Computed values

Al2PAs (space group No. 31), under uniaxial strain of -1.2% in the [010] direction by evGW0@r2SCAN → calculated smallest direct gap 2.472 eV
La2ScAlO6 (space group No. 148) by QSGW → calculated smallest direct gap 7.268 eV, median energy of the optical transitions 11.50 eV
Sr2Bi2O2Se3 (space group No. 12), at 6 GPa by DFT-r2SCAN → calculated smallest direct gap 1.452 eV
Sr2BaPBi (space group P4/mmm) by r2SCAN+rVV10 → calculated smallest direct gap 0.150 eV
PbSnO3 (space group C2/m), -1.5% biaxial strain in the (001) plane by revPBE0 → calculated smallest direct gap 3.763 eV; vs experimental value: unstrained PbSnO3 (Fd-3m): band gap 2.8 eV (powder, UV-vis diffuse reflectance)
CClN (space group No. 160) by rVV10 → calculated smallest direct gap 5.650 eV
NaMg2AlSeS3 (space group No. 8) by CAM-B3LYP → calculated smallest direct gap 7.022 eV
C10H14O4Pt (space group No. 2), (001)-plane biaxial strain: -2.4%, cell clamped out of plane by DD-RSH-CAM → calculated smallest direct gap 5.560 eV
rock-salt TlCl, +1% biaxial strain parallel to (110) by DD-r2SCANH → calculated smallest direct gap 3.674 eV; vs experimental value: unstrained TlCl (CsCl structure, Pm-3m): smallest direct gap 3.41 eV (4.2 K, X6+ to X6-)
SnC2N2Se2 (space group P-1) by DSH → calculated smallest direct gap 3.502 eV
Se (space group No. 15), +0.5% biaxial strain parallel to (001) by HSE06+D3(BJ) → calculated smallest direct gap 1.823 eV; vs experimental value: unstrained Se (P3221): smallest direct gap 1.95 eV (at an unstated temperature)
PdP2 (space group No. 205), in the NiP2 lattice by HSE03 → calculated smallest direct gap 1.448 eV
FrCs2Ag3Sb2 (space group No. 166) by DD-PBE0 → calculated smallest direct gap 1.972 eV
CaC2 (space group No. 139), +1.5% biaxial strain parallel to (001) by B3LYP → calculated smallest direct gap 4.307 eV
Sn2ZrS4Se2 (space group No. 12) by HSE06+D3(BJ) → calculated smallest direct gap 1.244 eV
Sr2CdH6 (space group No. 164), in the Sr2MgH6 lattice by M06-SX → calculated smallest direct gap 3.018 eV, hole mass (harmonic mean over directions) 0.407 m_e
C4H7BrClNS2 (space group No. 9) by SCAN0 → calculated smallest direct gap 4.475 eV
Ag5Te2Cl (space group C2/m) by PBE0-1/3 → calculated smallest direct gap 3.359 eV
MgCd2Zn4Te7 (space group No. 160), at 4 GPa by AK13 → calculated smallest direct gap 2.100 eV
Pb5Sn2Se7 (space group Immm), Immm order with 29% unlike pairs by HSE12s → calculated smallest direct gap 0.345 eV
Cu2HgSnTe4 (space group No. 121), (100)-plane biaxial strain: +3%, cell clamped out of plane by PBE0 (remark: doubtful: the run may have ended in a false, metastable or unconverged electronic or spin state) → calculated smallest direct gap 0.201 eV
Ba3SSe2 (space group Immm), +3% shear strain between [001] and [100] by DD-r2SCANH → calculated smallest direct gap 3.631 eV
rock-salt InN (space group No. 225) by HSEsol → calculated smallest direct gap 1.799 eV; vs experimental value: InN (P63mc): band gap 0.7 eV (photoluminescence)
In2GaBNP3 (space group No. 1), -2% biaxial strain parallel to (010) by GW (G₀W₀@r2SCAN) → calculated smallest direct gap 0.640 eV
IrSbTe (space group P213), +2% biaxial strain in the (111) plane, other dimensions held by r2SCANh → calculated smallest direct gap 1.754 eV
Sr5Bi2OSe (space group No. 123) by AM05 → calculated smallest direct gap 0.849 eV
alpha-SnSe (space group Pnma), +3.6% shear strain between [100] and [010] by LDA (VWN) → calculated smallest direct gap 0.864 eV; vs experimental value: unstrained SnSe (orthorhombic layered Pmcn, Pnma): smallest direct gap 1.05 eV (300 K, polarised white-light reflection/transmission)
TeAs2 (space group No. 164), under uniaxial strain of +1.5% in the [1-100] direction by r2SCAN0 (remark: doubtful) → calculated smallest direct gap 0.752 eV
GeCl3F3Si (space group No. 12), at 3 GPa by LC-ωPBE → calculated smallest direct gap 11.92 eV
X2-Sc2SiO5, +1.5% biaxial strain parallel to (001) by GW (G₀W₀@r2SCAN) → calculated smallest direct gap 7.071 eV
Ta2SnO6 (space group C2/c) by DFT-HSE06 → calculated smallest direct gap 3.147 eV, hole mass (harmonic mean over directions) 1.134 m_e
Cs4CdAs2 (space group No. 166) by evGW@r2SCAN → calculated smallest direct gap 1.986 eV